Computed values

Au2Tm (I4/mmm) / HSEsol / lattice constant a 3.629 Å / lattice constant c 8.852 Å [experiment: a = 3.644, c = 8.896 Å (diffraction)]
CuP2 (P2_1/c) / revTPSS / lattice constant a 5.762 Å / lattice constant b 4.775 Å / lattice constant c 7.429 Å / cell angle β 113.05 degrees [experiment: a = 5.8, b = 4.806, c = 7.526 Å (X-ray diffraction, on the paper's own axes)]
β-CrK2O4 / LAK / lattice constant a 7.589 Å / lattice constant b 5.837 Å / lattice constant c 10.291 Å [experiment: a = 7.663, b = 5.922, c = 10.388 Å (diffraction, on the paper's own axes)]
PdSn2 (I4_1/acd) / r2SCAN+D4 / lattice constant a 6.508 Å / lattice constant c 24.471 Å [experiment: a = 6.492, c = 24.363 Å (tetragonal, powder XRD)]
Bi2MnTe4 (R-3m) / PBE+U / lattice constant a 4.386 Å / lattice constant c 42.960 Å [experiment: a = 4.334, c = 40.931 Å (room-temperature powder XRD)]
Lu5Si3 (P6_3/mcm) / AM05 / lattice constant a 8.139 Å / lattice constant c 6.053 Å [experiment: a = 8.21 Å]
B6Ba (Pm-3m) / PBE+D3 / lattice constant a 4.237 Å [experiment: a = 4.268 Å (cubic hexaboride)]
cubic double perovskite AlNbO6Sr2 / HSEsol / lattice constant a 7.714 Å [experiment: a = 7.779 Å (295 K, X-ray powder diffraction)]
HgIn2Te4 (I-42m) / revPBE+D3 / lattice constant a 6.169 Å / lattice constant c 12.441 Å [experiment: a = 6.186, c = 12.37 Å (defect stannite)]
antifluorite K2Se (Fm-3m) / r2SCAN0 / lattice constant a 7.666 Å [experiment: a = 7.68 Å (fluorite, X-ray diffraction)]
alpha-O3Sb2 / BLYP / lattice constant a 12.200 Å [experiment: a = 11.152 Å (senarmontite, cubic, 299 K)]
CdI2-type Cl2Ti / PBEsol / lattice constant a 3.213 Å / lattice constant c 6.820 Å [experiment: a = 3.561, c = 5.875 Å]
FeSi2 (Cmce) / PBE+D3 / lattice constant a 9.752 Å / lattice constant b 7.699 Å / lattice constant c 7.737 Å [experiment: a = 9.879, b = 7.801, c = 7.837 Å (polycrystal, 295 K, powder X-ray diffraction, on the paper's own axes)]
NiTa2O6 (P42/mnm) / PBE0 / lattice constant a 4.728 Å / lattice constant c 9.103 Å [experiment: a = 4.716, c = 9.116 Å (50 K, neutron powder diffraction)]
USi2 (I41/amd) / B3LYP / lattice constant a 3.990 Å / lattice constant c 15.052 Å [experiment: a = 3.922, c = 14.154 Å]
K2Te (Fm-3m) / HSE06 / lattice constant a 8.194 Å [experiment: a = 8.15 Å (fluorite, X-ray diffraction)]